DFT results

- Mo5B2Si [I4/mcm]: vdW-DF density of states N(E) averaged over approximately EF ± 0.4 eV 0.640 states/eV per atom
- Mn4Co4CN [P4/mmm]: DFT (PBEsol) DOS(EF) 1.153 states/eV per atom, spin polarization ratio near the Fermi energy -23.94 %, largest atomic spin magnetic moment 1.965 μ_B
- hexagonal BN, uniaxial strain ε = -3% along [1-100]: rev-vdW-DF2 (remark: doubtful: the cell may not be fully relaxed) calculated smallest direct gap 3.570 eV; vs observed: BN (hexagonal (layered), P63/mmc): smallest direct gap 6.42 eV (film, 300 K, photocurrent excitation spectroscopy)
- MoBiBr [P-6m2]: PBE+D3(BJ) D_calc 9.274 g/cm3, average nearest-neighbor distance 2.773 Å, lattice constant a 3.299 Å, c 14.63 Å, ⟨d⟩ from the Bi site to its 3 NNs 2.885 Å
- InGaSeTe, nanosheet, both in-plane lattice constants changed by +2.4%: DFT (PBEsol) average nearest-neighbor distance 2.640 Å, vertical height h between the lowest and highest atoms 5.104 Å, min. In–1NN distance 2.607 Å, longest In–neighbour distance in the first coordination sphere 2.796 Å
- AlN [F-43m], -0.75% uniaxial strain along [111]: GW (G₀W₀@PBE) calculated smallest direct gap 5.588 eV; vs observed: AlN (F-43m): smallest direct gap 5.93 eV (film, spectroscopic ellipsometry)
- HfZrS4 [R-3m]: DFT (PBEsol) D_calc 6.019 g/cm3, average nearest-neighbor distance 2.528 Å, lattice constant a 4.685 Å, c 17.33 Å, ⟨d⟩ from the S site to its 4 NNs 2.679 Å
- Ga4P3Sb [Amm2], uniaxial strain ε = +1.5% along [100]: RPBE ΔE vs. the undeformed cell 1.667 meV per atom, uniaxial normal stress (compression negative) 1.474 GPa